Simulation summary

Mn3O6W in R-3, #148 (-1.5% [11-20] uniaxial strain) was studied in HSE (remark: not the ground state), where its max. atomic spin moment m_s equals 4.562 μB. When unstrained Mn3O6W (Ni3TeO6-type, R3) is measured, the ordered moment is 4.4 μB (for Mn, 5 K, neutron powder diffraction).
Within r²SCAN, Nb3Ni2Si3Ge in Cm is found to have an average volume per atom of 14.2 A^3/atom.
Within HSE, chalcopyrite silver aluminum sulfide ((100) plane strained biaxially by -1%) is found to have a calculated band gap of 3.18 eV. As measured, unstrained AgAlS2 (chalcopyrite, I-42d) has a band gap of 3.13 eV.
C2H12Ga2N2 in P21/c (at 4 GPa) was studied in HSE06+D3(BJ), where its CBM effective mass equals 1.37 m_e.
Within HSE, Cs3CuPRb2Sb in R3m, #160 is found to have a CBM effective mass of 0.22 m_e.
Within GGA-PBEsol, MnFe5Pt6 in Cmmm (on the lattice of MnFe5Ni6) (remark: doubtful) is found to have a DOS within ~0.4 eV of E_F of 1.064 states/eV per atom, a spin polarisation in the vicinity of the Fermi level of -4.91 %, a Hill shear modulus of 247.2 GPa, a Hill Young's modulus E_H of 623.5 GPa, a max. atomic spin moment m_s of 2.249 μB and a Poisson's ratio (Voigt–Reuss–Hill average) of 0.261.
Within HSE06+D3, tellurite (tellurium dioxide) is found to have a unit cell dimension a of 5.458 Å, a lattice parameter b of 5.593 Å, a cell parameter along the c axis of 12.34 Å, a mass density of 5.629 g/cm³, an average nearest-neighbour interatomic distance of 1.893 Å and a d_min(Te–first shell) of 1.889 Å. When TeO2 (Pbca) is measured, a = 5.464, b = 5.607, c = 12.035 Å (diffraction, on the paper's own axes) and the density is 5.91 g/cm³ (tellurite).
C8H5ClN4 in P-1, #2 was studied in vdW-DF3-opt2, where its CBM effective mass equals 1.82 m_e.
Within HSE, IrRb4S4 in C2/m, #12 (keeping the Cs4IrS4 lattice) is found to have a max. atomic spin moment m_s of 1.504 μB.
OsTaTi2 in P4/mmm, #123 was studied in GGA-PBEsol, where its ΔE_f equals -0.35 eV/atom.
ordered In0.5Al0.5Te in R-3m, #166 was studied in SevenNet-0 (machine-learned potential), where its average volume per atom equals 29.5 A^3/atom.
MoNb2O6Ti in R3, #146 (keeping the TiV2MoO6 lattice) was studied in GGA-PBEsol, where its total magnetic moment per atom equals 0.18 Bohr magnetons per atom.
Within PET-OMat-S (machine-learned potential), RbKLiAs in P21/m is found to have a ΔE_f of -0.44 eV/atom.
HfCuPb in Pnma (+2% biaxial strain in the (100) plane, other dimensions held) was studied in MACE-MPA-0 (machine-learned potential) (remark: doubtful: it relaxed to a cell whose proportions differ from the given one's by over 8%), where its total energy per atom referenced to zero strain equals 10.50 meV/atom and its average in-plane stress (σ_xx + σ_yy)/2 (tensile > 0) equals 3.931 GPa.
Within r²SCAN, Mo2Nb3Ru5 in P4/mmm, #123 is found to have an average volume per atom of 15.4 A^3/atom.
Within M06-SX, F8TlV in Amm2, #38 (+1% [001] uniaxial strain) is found to have a calculated band gap of 3.80 eV.
BS in Fmm2 was studied in r²SCAN+rVV10, where its reflectance at 589 nm equals 19.62 %, its refractive index at 589 nm equals 2.591, its Im(ñ) at 589 nm equals 0.000, its refractive index at 193 nm equals 3.772 and its Im(ñ) at 193 nm equals 1.136.
Within GGA-PBEsol, Ca2Se4Si in Cmmm, #65 is found to have a bulk modulus B_0 of 43 GPa.
Within WC, Pd2CuSn4 in R-3m (+1% biaxial strain in the (11-20) plane) is found to have an average volume per atom of 21.0 A^3/atom.
Within GGA-PBEsol, ordered Hf0.5Zr1.5MoSi2 in Amm2, #38 ((001) plane strained biaxially by -1%) is found to have a DOS within ~0.2 eV of E_F of 0.340 states/eV per atom, a total energy per atom referenced to zero strain of 3.600 meV/atom and an average in-plane stress (σ_xx + σ_yy)/2 (tensile > 0) of -3.572 GPa.
Cu3O4Sr in Pm-3n, #223 (keeping the CaCu3O4 lattice) was studied in r²SCAN, where its DOS within ~0.4 eV of E_F equals 0.390 states/eV per atom.
Within AM05, C2CdSiTi4 in P-6m2, #187 is found to have a DOS within ~0.2 eV of E_F of 0.458 states/eV per atom.
IrMo in Pnma, #62 was studied in PET-OMAD-S (machine-learned potential), where its average volume per atom equals 14.5 A^3/atom. In experiments on IrMo (Pmma), the volume is 14.64 Å³/atom (diffraction).
Within GLLB-SC, sodium hexafluorotantalate (NaTaF6) in P42/mcm, #132 (remark: doubtful) is found to have a hole eff. mass (directional harmonic avg.) of 5.771 m_e.
Mg2SnSe4 in Fd-3m (+0.8% biaxial strain in the (001) plane) was studied in GGA-PBEsol, where its average volume per atom equals 24.7 A^3/atom.
Within HSE, BIn4P5 in R3m, #160 is found to have an average volume per atom of 22.9 A^3/atom.
AlO6Sn2Ta in R-3, #148 was studied in rev-vdW-DF2, where its calculated E_g (direct) equals 2.571 eV.
Within GGA-PBEsol, In3Al2GaN5Sb in Cm is found to have an average volume per atom of 15.8 A^3/atom.
Within GGA-PBEsol, CuMgSe2 in P-6m2, #187 is found to have a bulk modulus B_0 of 63 GPa.
As2Sc3Se in P-3m1, #164 was studied in r²SCAN, where its average volume per atom equals 20.6 A^3/atom.
ordered CdSe0.75Te0.25 in Cm, #8 ((100) plane strained biaxially by +1.2%) was studied in GGA-PBEsol, where its average volume per atom equals 30.1 A^3/atom.
AsCsCu in C2/m, #12 (biaxially strained by -1.5% in the (100) plane, cell otherwise fixed) was studied in GGA-PBEsol (remark: doubtful: the k-mesh, or the interpolation on it, may be too coarse), where its total energy per atom referenced to zero strain equals 2.972 meV/atom and its average in-plane stress (σ_xx + σ_yy)/2 (tensile > 0) equals -1.017 GPa.